monoclinic Ge3O4 [P2_1/c, monoclinic] by hybrid DFT (HSE06) → calculated VBM–CBM gap 3.2 eV
V2O [P-3m1] by LDA (VWN) → calculated VBM–CBM gap 0.0 eV
Ruddlesden-Popper Sr3Fe2O6 [I4/mmm], +1.5% shear strain between [001] and [110] by hybrid DFT (HSE06) (remark: not the ground state; doubtful) → calculated VBM–CBM gap 1.3 eV
rhombohedral silver aluminium sulfide (AgAlS2) [R-3m, rhombohedral] by PBE0 → calculated VBM–CBM gap 3.3 eV [measured: AgAlS2 (I-42d): band gap 3.13 eV (single crystal, room-temperature gap)]
cubic Rh4Sn3Pb5 [P-43m, cubic], +2.4% axial strain along [110] at fixed cross-section by HSEsol+SOC → calculated VBM–CBM gap 0.0 eV
triclinic Y5ScWO12 [P1, triclinic] by hybrid DFT (HSE06) → calculated VBM–CBM gap 4.8 eV
trigonal ordered In0.25Ga0.25Al0.5P [P3m1, trigonal] by WC+SOC → calculated VBM–CBM gap 1.0 eV
trigonal ZrSnPtS6 [P3m1, trigonal], shear strain of +0.75% between the [1-100] and [0001] directions by GLLB-SC → calculated VBM–CBM gap 1.4 eV
cubic FeTaF6 [Fm-3m, cubic], -2% uniaxial deformation along [001] by PBEsol+SOC → calculated VBM–CBM gap 0.0 eV
monoclinic ordered RaSr0.5Ca0.5Br4 [C2/m, monoclinic] by hybrid DFT (HSE06) → calculated VBM–CBM gap 5.1 eV
Ga2ZnSnN4 [Pm] by WC → calculated VBM–CBM gap 0.2 eV
BaLiCuSi [R3m] by r2SCAN+SOC → calculated VBM–CBM gap 0.0 eV